{"formula": "cesium tetrafluoromanganate(II) (Cs₂MnF₄)", "sg": "No. 139", "xc": "GGA-PBEsol", "maximum local spin moment [Bohr magnetons]": 4.116}
{"formula": "strontium yttrium ruthenate (Sr₂YRuO₆)", "sg": "No. 123", "xc": "MVS", "maximum local spin moment [Bohr magnetons]": 2.099, "observed": "Sr2YRuO6 (ordered perovskite): ordered moment 1.85 μB (for Ru, bulk, Type I antiferromagnetic)"}
{"formula": "CoAl₂SeO₈", "sg": "No. 65", "xc": "r²SCAN", "maximum local spin moment [Bohr magnetons]": 0.714}
{"formula": "uranium nitride chloride (UNCl)", "sg": "No. 129", "xc": "GGA-PBEsol", "maximum local spin moment [Bohr magnetons]": 1.548}
{"formula": "Rb₂NiF₄", "sg": "No. 139", "case": "++− spin pattern", "xc": "GGA-PBEsol", "maximum local spin moment [Bohr magnetons]": 1.699, "magnetic energy difference E − E(FM start) [meV per Ni atom]": 0.015}
{"formula": "SrCoPdO₆", "sg": "No. 162", "case": "uniaxial [0001] strain of +2%", "xc": "r²SCAN", "maximum local spin moment [Bohr magnetons]": 1.134, "σ_uniaxial (tensile > 0) [GPa]": 1.290}
{"formula": "Ca2RuCu3O6", "sg": "C2/m", "xc": "HSE", "maximum local spin moment [Bohr magnetons]": 2.191}
{"formula": "PtFeGe₂O₆", "sg": "No. 65", "xc": "r²SCAN", "maximum local spin moment [Bohr magnetons]": 3.640}
{"formula": "BiMn₂F₉", "sg": "No. 164", "xc": "r²SCAN", "maximum local spin moment [Bohr magnetons]": 3.823}
{"formula": "iridium tetrafluoride (IrF₄)", "sg": "No. 43", "case": "(100) plane strained biaxially by -1%", "xc": "HSE", "maximum local spin moment [Bohr magnetons]": 0.738}
{"formula": "Ca₂V₃O₈", "sg": "No. 12", "case": "(001) plane strained biaxially by -0.75%", "xc": "r²SCAN", "maximum local spin moment [Bohr magnetons]": 0.865, "E_strain [meV atom⁻¹]": 6.294, "average in-plane normal stress (+ tensile, − compressive) [GPa]": -3.391}
{"formula": "MnZnGa₄O₈", "sg": "No. 216", "case": "(111) plane strained biaxially by +1%", "xc": "r²SCAN", "maximum local spin moment [Bohr magnetons]": 4.467, "E_strain [meV atom⁻¹]": 2.219, "average in-plane normal stress (+ tensile, − compressive) [GPa]": 3.508}
{"formula": "Ca₂MnWO₆", "sg": "No. 14", "xc": "AK13", "maximum local spin moment [Bohr magnetons]": 4.529, "observed": "ordered moment 4.91 μB (for Mn, 1.9 K, neutron powder diffraction)"}
{"formula": "LaCuSb₂O₇Cl", "sg": "No. 123", "xc": "HSE", "maximum local spin moment [Bohr magnetons]": 0.786}
{"formula": "plutonium dioxide (PuO₂)", "sg": "No. 141", "xc": "r²SCAN", "maximum local spin moment [Bohr magnetons]": 4.211}
{"formula": "SrMnO3", "sg": "R-3c", "xc": "HSE", "remark": "not the ground state", "maximum local spin moment [Bohr magnetons]": 2.675, "observed": "SrMnO3 (cubic, Pm-3m): ordered moment 2.6 μB (for Mn, 77 K)"}